Calculations on epsilon-InSe with PBE+D3(BJ) (remark: without LO-TO splitting) yield a highest zone-center phonon frequency of 223 cm⁻¹. In the lab, it shows a highest zone-centre phonon of 226 cm⁻¹ (Raman scattering). Calculations on wurtzite InP (P6₃mc, #186) with r²SCAN (remark: without LO-TO splitting) yield a highest zone-center phonon frequency of 332 cm⁻¹. Experimentally, InP (zincblende, F-43m) has a highest zone-centre phonon of 308.2 cm⁻¹ (4.2 K, quoted from earlier work).